DFT results

GaAl2As3 (P-3m1) by DFT (PBE) => density 5.071 g/cm³, mean nearest-neighbour distance 2.661 angstrom, length of lattice vector a 3.774 angstrom, unit-cell parameter c 18.50 angstrom, average nearest-neighbor distance at the 6-coordinate As site 2.669 angstrom
C3HfTa2 (Cmcm) by DFT (PBEsol) => ΔHf -0.81 eV per atom
AlSb by GW (G₀W₀@PBE) => calculated electronic band gap 1.70 eV [experiment: band gap 1.6 eV (sphalerite, 298 K)]
CGe3Si3Sn (Cm) by SCAN (remark: doubtful: it includes the strain energy of another functional's geometry) => ΔHf 0.19 eV per atom
Al2O6SnZn (P-3m1), +2% (0001) biaxial strain, out-of-plane dimension fixed by SevenNet-l3i5+D3(BJ) (machine-learned potential) => E(ε) − E(0) 10.93 meV atom⁻¹, average in-plane stress (tensile positive) 7.476 GPa
AgBiIn (Imm2), -2% [010] uniaxial strain by PBE+D3(BJ) (remark: doubtful) => E(ε) − E(0) 1.173 meV atom⁻¹
Mg2TiSiO6 (R3), -2.4% uniaxial strain along [0001] by DFT (PBEsol) => directional harmonic mean hole mass ⟨1/mh*⟩⁻¹ 1.443 mₑ, E(ε) − E(0) 4.772 meV atom⁻¹, uniaxial stress (+ tensile, − compressive) -6.374 GPa
HfO8Zr3 (P1) by DFT (PBE) (remark: doubtful) => directional harmonic mean hole mass ⟨1/mh*⟩⁻¹ 2.507 mₑ
C2Ge4PbSi5 (Pm) by DFT (PBEsol) => density 5.078 g/cm³, mean nearest-neighbour distance 2.163 angstrom, length of lattice vector a 7.422 angstrom, b-axis lattice constant 3.062 angstrom, unit-cell parameter c 9.560 angstrom, conventional-cell β 94.63 °
C3GeO8 (C2), +4.5% isotropic strain within the (001) plane by r2SCAN meta-GGA => directional harmonic mean hole mass ⟨1/mh*⟩⁻¹ 2.059 mₑ, E(ε) − E(0) 18.00 meV atom⁻¹, average in-plane stress (tensile positive) 7.189 GPa
IMgNZn (R3m), at 16 GPa by PBE+D3 => calculated Eg^dir 0.359 eV
CoNiPt2 (Pmm2) by DFT (PBE) => ΔHf -0.06 eV per atom
Fe4MnPd5 (P2/m), with the lattice vectors of MnFe4Ni5 by DFT (PBEsol) => total magnetic moment per atom 1.31 μB per atom
C2Re (P6_3/mmc) by DFT (PBEsol) => cell volume per atom 9.5 Å^3/atom
La2ZnTiO6 (R-3), -3% biaxial strain in the (0001) plane, other dimensions held by DFT-LDA => directional harmonic mean hole mass ⟨1/mh*⟩⁻¹ 0.800 mₑ
AlGaSb2 (P3m1), -1.5% (10-10) biaxial strain, out-of-plane dimension fixed by DFT (PBEsol) => E(ε) − E(0) 5.411 meV atom⁻¹, average in-plane stress (tensile positive) -2.069 GPa
ferroelectric LiO3Ta (R3c) by PET-MAD-S 1.6+D3(BJ) (machine-learned potential) => lowest zone-centre optic mode frequency (negative when imaginary) 145.6 1/cm
Hf3S8Zr, sheet by LAK => electron affinity 5.09 eV
LaSe4Ta (Cmc2_1) by DFT (PBE) => ΔHf -1.11 eV per atom
K2SiF6 (Fm-3m), +1% biaxial strain in the (111) plane by DFT-LDA (remark: without LO-TO splitting) => top zone-centre optical mode 746 1/cm [experiment: unstrained K2SiF6 (cubic, Fm-3m): highest zone-centre phonon 722 cm⁻¹ (powder, infrared and INS)]
monoclinic HfO2 (P21/c), -4.5% biaxial strain in the (010) plane by DFT (PBE) => longest O–neighbour distance in the first coordination sphere 2.229 angstrom, εzz (z normal to the (010) plane) 3.317 %
BrOSb (Pnma) by PBE+D3(BJ) => lowest zone-centre optic mode frequency (negative when imaginary) 39.06 1/cm
CdO3Ta (Pm-3m) by SevenNet-0 (machine-learned potential) (remark: without LO-TO splitting) => top zone-centre optical mode 491 1/cm
SrBa2F6 (P-3m1) by optB88-vdW (remark: doubtful) => directional harmonic mean hole mass ⟨1/mh*⟩⁻¹ 5.284 mₑ
O4SiZr (P2_1), with the lattice vectors of ZrTiO4 by PW91 => calculated electronic band gap 2.59 eV [experiment: unstrained O4SiZr (I41/amd): band gap 7.1 eV (estimate from synchrotron-excited luminescence spectra)]
FeNbO4 (Cmmm), +2% isotropic strain within the (001) plane by DFT (PBEsol) (remark: not the ground state) => length of lattice vector a 6.659 angstrom, b-axis lattice constant 6.833 angstrom, unit-cell parameter c 2.995 angstrom, density 5.185 g/cm³, mean nearest-neighbour distance 1.995 angstrom, shortest Nb–neighbor distance in the first coordination shell 1.990 angstrom
CMoW (I-4m2) by SevenNet-l3i5 (machine-learned potential) => K0 236 GPa
CdI2-type Se2Zr, with the lattice vectors of SnSe2 by optB88-vdW => elastic tensor component C33 40.01 GPa, elastic tensor component C44 14.13 GPa, νH 0.206
La2PbHfO6 (P4/mmm) by r2SCAN meta-GGA => ΔHf -2.66 eV per atom
Ti2NbN3 (Pmmm), +1.5% shear strain between [001] and [010] by r2SCAN meta-GGA => mean nearest-neighbour distance 2.137 angstrom, shortest N–neighbor distance in the first coordination shell 2.098 angstrom, longest N–neighbour distance in the first coordination sphere 2.177 angstrom
Ag4Li2PbZn (R-3m), -1.2% isotropic strain within the (0001) plane by DFT (PBE) => cell volume per atom 17.7 Å^3/atom
Cr2Te4V (C2/m), -3% isotropic strain within the (001) plane by MACE-MPA-0 (machine-learned potential) => E(ε) − E(0) 14.04 meV atom⁻¹, average in-plane stress (tensile positive) -3.221 GPa